tetradymite-type Sb2SeTe2 [R-3m], -0.8% biaxial strain in the (0001) plane by PBE+D3(BJ) => length of lattice vector a 4.153 Å, unit cell dimension c 29.57 Å, mass density 6.514 g/cm³, ⟨d_NN⟩ 2.978 Å, distance from selenium to the closest atom in its first coordination shell 2.986 Å, d_max from Se to its first coordination shell 2.986 Å; vs experiment: unstrained Sb2SeTe2 (R-3m): a = 4.188, c = 29.937 Å (302 K, diffraction)
Sn3S5Se [P3m1] by PBE+D3(BJ) => length of lattice vector a 3.696 Å, unit cell dimension c 17.51 Å, mass density 4.773 g/cm³, ⟨d_NN⟩ 2.602 Å, distance from selenium to the closest atom in its first coordination shell 2.687 Å, d_max from Se to its first coordination shell 2.687 Å
TaSi2C3 [P3m1], +1% biaxial strain in the (11-20) plane by GGA-PBE => length of lattice vector a 3.193 Å, unit cell dimension c 16.39 Å, mass density 6.313 g/cm³, ⟨d_NN⟩ 1.951 Å, distance from silicon to the closest atom in its first coordination shell 1.917 Å, d_max from Si to its first coordination shell 1.976 Å
Cu5Hf [F-43m], pressure: 10 GPa by GGA-PBE => length of lattice vector a 6.736 Å, mass density 10.78 g/cm³, ⟨d_NN⟩ 2.511 Å, average Cu-site bond length (first coordination sphere) 2.558 Å
Li2NbO6Ta [R-3], (0001) biaxial strain, ε = +1.5% by GGA-PBEsol => length of lattice vector a 5.244 Å, unit cell dimension c 13.58 Å, mass density 5.912 g/cm³, ⟨d_NN⟩ 1.995 Å, distance from niobium to the closest atom in its first coordination shell 1.984 Å, d_max from Nb to its first coordination shell 1.984 Å
AlGeIn [P6_3/mmc] by GGA-PBEsol => length of lattice vector a 4.347 Å, unit cell dimension c 8.085 Å, mass density 5.382 g/cm³, ⟨d_NN⟩ 2.747 Å
ordered NiGe0.5Si0.5 [Pmc2_1], (001) biaxial strain, ε = +3% by LDA => length of lattice vector a 3.497 Å, cell parameter along the b axis 5.746 Å, unit cell dimension c 4.998 Å, mass density 7.213 g/cm³, ⟨d_NN⟩ 2.283 Å, distance from nickel to the closest atom in its first coordination shell 2.260 Å
Al2As3Ga [I-4m2] by GGA-PBEsol => length of lattice vector a 4.018 Å, unit cell dimension c 16.99 Å, mass density 4.220 g/cm³, ⟨d_NN⟩ 2.457 Å
CuZr [Cm] by GGA-PBEsol => length of lattice vector a 6.409 Å, cell parameter along the b axis 8.164 Å, unit cell dimension c 5.352 Å, mass density 7.607 g/cm³, ⟨d_NN⟩ 2.615 Å, β angle of the conventional unit cell 105.2 deg; vs experiment: CuZr (amorphous): density = 7.404 g/cm³
Cs3Sb2I9 [P-3m1], +2.4% biaxial strain in the (0001) plane by GGA-PBE => length of lattice vector a 8.872 Å, unit cell dimension c 10.46 Å, mass density 4.157 g/cm³, ⟨d_NN⟩ 3.276 Å, distance from iodine to the closest atom in its first coordination shell 2.917 Å, d_max from I to its first coordination shell 3.202 Å; vs experiment: unstrained Cs3Sb2I9 (layered polymorph, P-3m1): a = 8.407, c = 10.399 Å (300 K, powder XRD)
La5O9Y [R3], (0001) biaxial strain, ε = +1.2% by GGA-PBE => length of lattice vector a 6.829 Å, unit cell dimension c 18.15 Å, mass density 6.302 g/cm³, ⟨d_NN⟩ 2.391 Å, distance from lanthanum to the closest atom in its first coordination shell 2.369 Å, d_max from La to its first coordination shell 2.775 Å
Ba3O9TiZr2 [P4/mmm] by r²SCAN => length of lattice vector a 4.152 Å, unit cell dimension c 12.37 Å, mass density 6.123 g/cm³, ⟨d_NN⟩ 2.210 Å